Calculated properties

When B2 KCl in Pm-3m is calculated with DFT (PBE), the static relative permittivity is 9.6. Experiment gives KCl (Fm-3m) a static permittivity of 4.49 (4.2 K).

We ran DFT-LDA on B1 CaS (at a pressure of 2 GPa) and found that its static relative permittivity is 11.0. Experiment gives CaS (Fm-3m) at ambient pressure a static permittivity of 9.3.